DFT results

With LDA, we obtain for the Co-Ni-Cu compound Co4Ni3Cu (space group Pmmm) a D(E) averaged from about 0.2 eV below to about 0.2 eV above EF of 1.253 states/eV per atom, a spin polarisation near the Fermi level of -70.40 % and a largest local magnetic moment (spin contribution) of 1.551 μ_B.

With GGA-PBE, we obtain for GaInPAs (space group Cm) (-1.5% biaxial strain in the (001) plane) a length of lattice vector a of 13.49 angstrom, a lattice parameter b of 4.064 angstrom, a lattice parameter c of 7.249 angstrom, a theoretical density of 4.917 g/cc, a mean nearest-neighbor separation of 2.456 angstrom and a shortest As nearest-neighbour distance of 2.451 angstrom.

Calculations on NaClF2 (space group R-3m) with GW (G0W0 from PBE) yield a theoretical Eg of 6.69 eV.

With GGA-PBE, we obtain for Hf4Co7Ge6 (space group Im-3m) (+1.2% biaxial strain in the (110) plane) (remark: doubtful: the average over energy may be far from the value at the Fermi level itself, and can even change the other way) a D(E) averaged from about 0.4 eV below to about 0.4 eV above EF of 0.460 states/eV per atom.

With PBE0, we obtain for Sc2GaAlO6 (space group P-6m2) a theoretical lowest direct bandgap of 5.941 eV.

With GGA-PBE, we obtain for the Mg-Ru-Sn compound MgRuSn4 (space group I4/mcm) a length of lattice vector a of 6.850 angstrom, a lattice parameter c of 11.39 angstrom, a theoretical density of 7.461 g/cc and a mean nearest-neighbor separation of 2.866 angstrom. When it is measured, a = 6.747, c = 11.181 Å (diffraction).

Calculations on trinickel phosphide (space group P63/mmc) with GGA-PBEsol yield a volume per atom of 10.3 Å3/atom. In the lab, Ni3P (I-4) shows a volume of 10.98 Å³/atom (diffraction).

With GGA-PBE, we obtain for the calcium bismuth vanadium oxide Ca2BiVO6 (space group I4/m) a theoretical density of 5.423 g/cc, a mean nearest-neighbor separation of 2.047 angstrom, a length of lattice vector a of 5.681 angstrom, a lattice parameter c of 8.274 angstrom and an average Bi-site bond length (6 nearest neighbors) of 2.304 angstrom.

Calculations on aluminium tantalate (space group C2/c) (+2.25% biaxial strain in the (001) plane, other dimensions held) with HSE06@PBE yield a theoretical Eg of 5.22 eV.

With PBE+D3(BJ), we obtain for In2SeS (space group R3m) a length of lattice vector a of 3.957 angstrom, a lattice parameter c of 24.51 angstrom, a theoretical density of 5.105 g/cc and a mean nearest-neighbor separation of 2.598 angstrom.

Calculations on SnSi3C4 (space group P-43m) (+1% uniaxial strain along [111]) with GFN1-xTB (tight binding) yield a minimum optical phonon frequency ω_min at the Γ point (imaginary modes negative) of 188.0 cm-1.

With SevenNet-0 (machine-learned potential), we obtain for the Rh-Ni-Al compound RhNi3Al4 (space group P4/mmm) a minimum optical phonon frequency ω_min at the Γ point (imaginary modes negative) of 70.33 cm-1.

Calculations on beta-brass (ZnCu) with r²SCAN yield a D(E) averaged from about 0.2 eV below to about 0.2 eV above EF of 0.235 states/eV per atom and an average Fermi velocity of 14.05 10⁵ m/s.

Calculations on Mg2GeZnS4 (space group P4mm) with GGA-PBEsol yield a volume per atom of 17.5 Å3/atom.

With GGA-PBEsol, we obtain for the calcium magnesium chloride CaMgCl4 (space group P4/mmm) an electron effective mass of 0.42 m0.

Calculations on Cu2MnSn (space group Cmcm) (-0.75% biaxial strain in the (100) plane) with WC yield a D(E) averaged from about 0.2 eV below to about 0.2 eV above EF of 0.512 states/eV per atom, a spin polarisation near the Fermi level of -26.43 % and a largest local magnetic moment (spin contribution) of 3.426 μ_B. Experimentally, unstrained Cu2MnSn (Heusler, Fm-3m) has an ordered moment of 4.1 μB (for Mn).

Calculations on half-Heusler titanium nickel tin with GGA-PBE yield a ΔEf of -0.54 eV/atom.

With GGA-PBE, we obtain for CsCl-type LaZn (space group Pm-3m) (-3% biaxial strain in the (111) plane, other dimensions held) a mean nearest-neighbor separation of 3.171 angstrom, a shortest Zn nearest-neighbour distance of 3.171 angstrom and a largest Zn–ligand distance in the first coordination shell of 3.258 angstrom.

With r²SCAN, we obtain for CSi9 (space group I-4) (+4.5% shear strain between [100] and [001]) a strain energy of 11.14 meV per atom and a shear stress of 4.496 GPa.

With r²SCAN, we obtain for the barium strontium cobalt oxide Ba3SrCo4O12 (space group Pm) (spins ferromagnetic) (remark: doubtful: it includes the strain energy of another functional's geometry) a ΔEf of -2.04 eV/atom.

With HSE06@PBE, we obtain for 3C-SiC (space group F-43m) (+3% shear strain between [001] and [110]) a theoretical lowest direct bandgap of 5.530 eV. When unstrained SiC (cubic, F-43m) is measured, the smallest direct gap is 6.0 eV (300 K).

Calculations on SnCd2Li4GeS8 (space group Pm) with r²SCAN yield a volume per atom of 22.1 Å3/atom.

Calculations on wurtzite zinc sulphide with PET-OMAD-S (machine-learned potential) yield a bulk elastic modulus of 75 GPa. Experimentally, ZnS (P63mc) has a bulk modulus of 76.4 GPa (single crystal).

With GGA-PBE, we obtain for NiAl4 (space group C2/m) (at 15 GPa) a D(E) averaged from about 0.2 eV below to about 0.2 eV above EF of 0.341 states/eV per atom.

With PET-OMat-S (machine-learned potential), we obtain for a free-standing 2D crystal of niobium tungsten sulfide NbWS4 a mean 2D Young's modulus of 97.20 N/m.

With RPBE, we obtain for the Ir-Co compound IrCo2 (space group P-3m1) (remark: not the ground state) a D(E) averaged from about 0.2 eV below to about 0.2 eV above EF of 1.286 states/eV per atom, an average Fermi velocity of 3.222 10⁵ m/s, a spin polarisation near the Fermi level of -18.03 % and a largest local magnetic moment (spin contribution) of 1.677 μ_B.

With LDA, we obtain for the Ca-Sn compound CaSn (space group Cmcm) a D(E) averaged from about 0.2 eV below to about 0.2 eV above EF of 0.475 states/eV per atom and an average Fermi velocity of 4.510 10⁵ m/s.

With HSE, we obtain for P2Se5 (space group Fdd2) (+2.4% biaxial strain in the (100) plane, other dimensions held) a theoretical lowest direct bandgap of 1.359 eV.

Calculations on the Pd-Cu-In-Bi compound PdCu3InBi (space group P-6m2) with GGA-PBE yield a volume per atom of 17.6 Å3/atom.

Calculations on Sn2S3Se (space group P3m1) with PW91 yield a theoretical lowest direct bandgap of 1.016 eV.

With PBE+D3(BJ), we obtain for PtHfS2Se2 (space group Pm) (-3% uniaxial strain along [010], other dimensions held) a minimum optical phonon frequency ω_min at the Γ point (imaginary modes negative) of 79.72 cm-1.

Calculations on TaSbO5 (space group Cmcm) with GGA-PBE yield an electron effective mass of 0.46 m0.